Simulation summary

crystal & symmetry & system & theory & remark & result & experiment \\
\hline
SnHf2SiO8 & Cmm2, #35 & +1.5% biaxial strain in the (010) plane & PW91 & - & mean electron mass 0.43 m_e & - \\
Cr4MgSrO8 & Imm2, #44 & - & PBE+U & - & energy of formation -2.17 eV/atom & - \\
AlGa2InSe6 & Cm, #8 & - & HSE06@PBE & - & calculated band gap 1.02 eV & - \\
Cu2Se & Pn-3m & at 4.5 GPa & PBEsol+D3 & - & mean electron mass 0.22 m_e & - \\
MoWSe2Te2 & P-6m2, #187 & - & PBE+D3(BJ) & - & energy of formation -0.36 eV/atom & - \\
PtMn3O & P-4m2, #115 & +1.6% uniaxial strain along [110] & MACE-MPA-0 (machine-learned potential) & doubtful & volume 15.4 Å³/atom & - \\
Ga3PAsSb & P3m1, #156 & - & DFT-PBEsol & - & lattice constant a 4.058 Å; lattice constant c 9.971 Å; density 5.102 g/cm³; mean distance to the nearest neighbour 2.439 Å & - \\
La2O3 & P-4m2, #115 & - & DFT (r2SCAN) & - & elastic constant C33 163.1 GPa; elastic constant C44 22.10 GPa; Poisson's ratio (Hill average) 0.328; longitudinal speed of sound in a polycrystal 5.020 km/s; transverse speed of sound in a polycrystal 2.538 km/s; elastic Debye temperature 319.6 K & La2O3 (P-3m1): Debye temperature 433 K \\
Sn2InCuO6 & Pmm2, #25 & - & HSE03 & - & largest spin moment on one atom 0.072 μB & - \\
anti-CdCl2-type Cs2O & R-3m & -3.6% biaxial strain in the (0001) plane & DFT-PBEsol & - & lattice constant a 3.976 Å; lattice constant c 21.26 Å; density 4.822 g/cm³; mean distance to the nearest neighbour 2.781 Å; shortest distance from Cs to its first shell of neighbours 2.781 Å; longest distance from Cs to its first shell of neighbours 2.781 Å & unstrained Cs2O (CdCl2 type, R-3m): density 4.69 g/cm³ (pycnometric); unstrained Cs2O (R-3m): a = 4.256, c = 18.99 Å (X-ray powder diffraction) \\
ordered AlP0.25As0.75 & R3m, #160 & - & DFT-PBEsol & without LO-TO splitting & top optical phonon 431 cm-1 & - \\
LiBaTiNbO6 & F-43m & - & DFT (r2SCAN) & - & volume 12.5 Å³/atom & - \\
GaP & R-3m, #166 & +1.2% biaxial strain in the (0001) plane & DFT-PBEsol & - & strain normal to the (0001) plane -0.382 % & - \\
NaH6SeO6F & R3, #146 & - & DFT-PBEsol & - & volume 8.6 Å³/atom & - \\
PtRhCu2 & P3m1, #156 & - & MACE-MPA-0 (machine-learned potential) & - & shear modulus (Hill average) 64.63 GPa; Young's modulus (Hill average) 173.0 GPa; elastic constant C11 303.6 GPa; elastic constant C12 154.9 GPa; elastic constant C13 106.7 GPa; elastic constant C33 273.8 GPa & - \\
H4ScNF4 & I4/mcm, #140 & - & PBE+D3(BJ) & doubtful & hole mass (harmonic mean over directions) 1.689 m_e & - \\
VBiTe3 & - & two-dimensional (2D) nanosheet, on the lattice of BiSbTe3 & HSE03 & - & calculated band gap 0.61 eV & - \\
AlBN2 & P3m1, #156 & +3% biaxial strain in the (0001) plane, other dimensions held & DFT (r2SCAN) & - & mean distance to the nearest neighbour 1.683 Å; shortest distance from N to its first shell of neighbours 1.519 Å; longest distance from N to its first shell of neighbours 1.899 Å & - \\
B20 MnSi & P2_13, #198 & +1.6% uniaxial strain along [111], other dimensions held & DFT-PBE & - & density of states within about 0.2 eV of the Fermi level 0.639 states/eV per atom; spin polarisation near the Fermi level -41.79 %; largest spin moment on one atom 0.967 μB & unstrained MnSi (B20, P213): ordered moment 0.4 μB (for Mn, approximate, low-temperature helical phase) \\
In2GaAl3N6 & Cm & - & MACE-MPA-0 (machine-learned potential) & - & shear modulus (Hill average) 87.46 GPa; Young's modulus (Hill average) 222.1 GPa; Poisson's ratio (Hill average) 0.270; Vickers hardness (empirical estimate) 13.21 GPa; longitudinal speed of sound in a polycrystal 7.314 km/s; transverse speed of sound in a polycrystal 4.107 km/s & - \\
TiTaNbAl9 & Fmm2 & - & WC & - & density of states within about 0.4 eV of the Fermi level 0.276 states/eV per atom & - \\
fluorite-type SnO2 & - & - & DFT-PBEsol & - & density 7.613 g/cm³; mean distance to the nearest neighbour 2.202 Å; lattice constant a 5.085 Å; mean distance from the Sn site to its 8 nearest neighbours 2.202 Å & SnO2 (cassiterite, P42/mnm): density 7 g/cm³ (synthetic) \\
ZrSSe & - & two-dimensional (2D) nanosheet, on the lattice of SnSSe & HSEsol & - & ionization energy 6.42 eV & - \\
K2SrCdSb2 & Pmc21 & - & DFT-PBEsol & - & volume 32.7 Å³/atom & - \\
InAlN2 & P3m1 & -1% biaxial strain in the (11-20) plane & DFT-PBE & - & volume 13.2 Å³/atom & - \\
MoS2 & - & two-dimensional (2D) nanosheet, +3% uniaxial strain along a shortest lattice vector, other dimensions held & GFN1-xTB (tight binding) & - & mean electron mass 0.52 m_e & - \\
InScO3 & P63/mmc & - & SevenNet-l3i5 (machine-learned potential) & - & volume 13.3 Å³/atom & - \\
SnHfO3 & Pm-3m & at 3 GPa & PET-OMAD-S (machine-learned potential) & - & volume 13.5 Å³/atom & - \\
ordered Mg0.5Hg0.5S & R3m, #160 & -3.6% biaxial strain in the (0001) plane, other dimensions held & DFT (LDA) & - & energy relative to the unstrained cell 30.73 meV/atom; mean in-plane stress, positive in tension -6.137 GPa & - \\
β-Sn3N4 & P63/m & +1% biaxial strain in the (0001) plane & PET-MAD-S 1.6 (machine-learned potential) & - & lowest optical phonon at the zone centre (negative if imaginary) 58.92 cm⁻¹ & - \\
CuAu-ordered GaAlAs2 & P-4m2 & -0.5% biaxial strain in the (001) plane & DFT-PBE & - & volume 23.5 Å³/atom & - \\
GaCuSSe & Aem2, #39 & - & PBE+D3(BJ) & - & density of states within about 0.4 eV of the Fermi level 0.070 states/eV per atom & - \\